{"formula": "CsClF6", "sg": "R-3, No. 148", "case": "-0.8% equibiaxial strain in (0001)", "xc": "optB88-vdW", "average volume per atom [Å³/atom]": 16.4}
{"formula": "ordered Hf1.5Ti0.5Rh", "sg": "P4mm, No. 99", "case": "-1.5% equibiaxial strain in (001)", "xc": "PET-OMAD-S (machine-learned potential)", "average volume per atom [Å³/atom]": 17.2}
{"formula": "Ta4CuIrAl4", "sg": "Amm2, No. 38", "xc": "r2SCAN", "average volume per atom [Å³/atom]": 15.6}
{"formula": "Rb2Zn2OSe2", "sg": "C2/m", "case": "+1% uniaxial strain along [100]", "xc": "PBEsol", "average volume per atom [Å³/atom]": 23.6}
{"formula": "Ba2FeO2F2", "sg": "I4/mmm, No. 139", "xc": "PET-OMat-S (machine-learned potential)", "average volume per atom [Å³/atom]": 18.0}
{"formula": "Ag3BiTe4", "sg": "I4/mmm", "xc": "HSE06", "average volume per atom [Å³/atom]": 27.1}
{"formula": "YAl2N3", "sg": "Imm2, No. 44", "xc": "SCAN+rVV10", "average volume per atom [Å³/atom]": 12.4}
{"formula": "Sr3SeTe2", "sg": "P-3m1, No. 164", "xc": "PBEsol", "average volume per atom [Å³/atom]": 33.8}
{"formula": "B8 BaO", "xc": "r2SCAN", "average volume per atom [Å³/atom]": 20.5}
{"formula": "epsilon-Ti2N", "sg": "P42/mnm, No. 136", "case": "+0.75% uniaxial deformation along [110]", "experiment": "unstrained Ti2N (P42/mnm): volume = 12.37 Å³/atom (diffraction)", "xc": "HSE06", "average volume per atom [Å³/atom]": 12.1}
{"formula": "LaY2NC2", "sg": "P-3m1, No. 164", "case": "-1% equibiaxial strain in (0001)", "xc": "PET-OMAD-S (machine-learned potential)", "average volume per atom [Å³/atom]": 16.3}
{"formula": "NbTiMo4", "sg": "P3m1, No. 156", "xc": "optB86b-vdW", "average volume per atom [Å³/atom]": 15.9}